Computed values

O6 Re1 Sr2 Ti1 [Fm3̄m] by MACE-MPA-0 (machine-learned potential) -> G_H 76.05 GPa, E_Hill 198.6 GPa, elastic stiffness constant C11 295.3 GPa, elastic stiffness constant C12 108.1 GPa, elastic stiffness constant C44 66.17 GPa, Poisson's ratio from the Hill-averaged bulk and shear moduli 0.306
InS, sheet by MACE-MPA-0 (machine-learned potential) -> lowest zone-center optical phonon frequency (negative if imaginary) 47.92 cm^-1
CdHg4S5 [I-4m2] by SevenNet-0+D3(BJ) (machine-learned potential) -> G_H 8.14 GPa, E_Hill 23.27 GPa, elastic stiffness constant C11 70.39 GPa, elastic stiffness constant C12 41.48 GPa, elastic stiffness constant C13 51.91 GPa, elastic stiffness constant C33 58.87 GPa
Hf1 N3 Zr2 [P6̄m2], ε_biax = -0.5% in the (0001) plane by RPBE -> density of states within about 0.4 eV of the Fermi energy 0.259 states/eV per atom
Ga3 Hf3 Ta2 [P6₃/mcm] by LDA -> average volume per atom 17.5 Å³ per atom
GaAl3O6 [R3], +2.4% biaxial strain in the (0001) plane by PBE+D3 -> conduction-band effective mass 0.34 m_0
As2 B4 P1 Sb1 [R3m] by PET-MAD-S 1.6 (machine-learned potential) -> average volume per atom 14.3 Å³ per atom
InP (indium phosphide) by GGA-PBE -> average volume per atom 26.4 Å³ per atom; vs measured: volume 25.27 Å³/atom (diffraction)
Ge4 S1 Se3 [Pm], +1% uniaxial strain parallel to [010] by rev-vdW-DF2 -> elastic strain energy 0.354 meV atom⁻¹, σ_uniaxial (tensile > 0) 0.520 GPa
Hf1 O8 Ti1 V2 [Pm], ε_biax = -3% in the (001) plane by GGA-PBEsol -> unit cell dimension a 5.684 Å, b-axis lattice constant 3.684 Å, unit-cell parameter c 9.285 Å, ρ_calc 3.897 g/cm3, average nearest-neighbour interatomic distance 1.821 Å, shortest Hf nearest-neighbour distance 1.911 Å
GeP (germanium phosphide), sheet by WC -> electron affinity 3.97 eV
H1 I2 Rb3 [P4/mmm] by PBE+D3 (remark: doubtful) -> directionally averaged hole effective mass (harmonic mean) 3.724 m_0